Simulation summary

Formula  Space group  System  expt.  Theory  Remark  V/N [Å3/atom]
tetragonal Al4GaN5  I4/m, tetragonal  -  -  r²SCAN  -  8.5
trigonal Co2MgF6  P-31m, trigonal  -  -  r²SCAN  doubtful: it relaxed to a cell whose proportions differ from the given one's by over 8%  11.0
TaIr3O8  R-3  -  -  PBEsol  -  9.9
hexagonal BaHSI  P63mc, hexagonal  -  -  HSE06  -  34.2
monoclinic C3H5ClN2Se  P21/c, monoclinic  -  -  HSE06+D3  -  13.2
tetragonal Fe4PdCo2  I4mm, tetragonal  -  -  PBEsol  -  11.6
In2CuMnS4  Pmm2  -  -  MACE-MPA-0 (machine-learned potential)  -  23.2
Sc5TiZn6  Immm  -  -  r²SCAN  -  18.0
NbMoSi2C4  P3m1  P3m1 order with 30% unlike pairs  -  PBEsol  -  11.8
chalcopyrite MgSiAs2  I-42d, tetragonal  ε_biax = -4.5% in the (100) plane  -  SCAN  -  22.1
monoclinic MnAuS2  C2/c, monoclinic  -  -  MACE-MPA-0 (machine-learned potential)  -  19.2
tetragonal FeTa5  P4/mmm, tetragonal  -  -  MACE-MPA-0 (machine-learned potential)  -  17.0
tetragonal Al3PtCo2  P4/mmm, tetragonal  -  -  SevenNet-l3i5 (machine-learned potential)  -  12.6
trigonal HfCe2O6  P-3m1, trigonal  -2% axial strain in the [0001] direction  -  r²SCAN  -  12.4
Ga2GeTe  Fdd2  I-4 order  -  r²SCAN  -  26.5
orthorhombic Pb2BiScBa2O9  Cmmm, orthorhombic  -  -  r²SCAN  -  15.0
K2MgCoH6  P-3m1  -  -  vdW-DF3-opt1  -  13.2
rhombohedral In2Pd4LuMg  R-3m, rhombohedral  -  -  r²SCAN  -  17.6
Zr3W3C5  Cm  -2% biaxial strain in the (001) plane  -  PET-MAD-S 1.6 (machine-learned potential)  -  12.2
BaSrAg2PSb  Imm2  -  -  PBEsol  -  26.5
hexagonal PtCoFe  P63/mmc, hexagonal  at a pressure of 4.5 GPa  -  LDA  -  11.9
monoclinic C4H21NO6  P21/m, monoclinic  -  volume 8.44 Å³/atom (190 K, diffraction)  optB88-vdW  -  7.6
tetragonal Pt2Si  -  -2% axial strain in the [110] direction  unstrained Pt2Si (I4/mmm): volume 15.49 Å³/atom (diffraction)  HSE06  -  15.2
tetragonal WLa2  I4/mmm, tetragonal  -  -  r²SCAN  -  29.8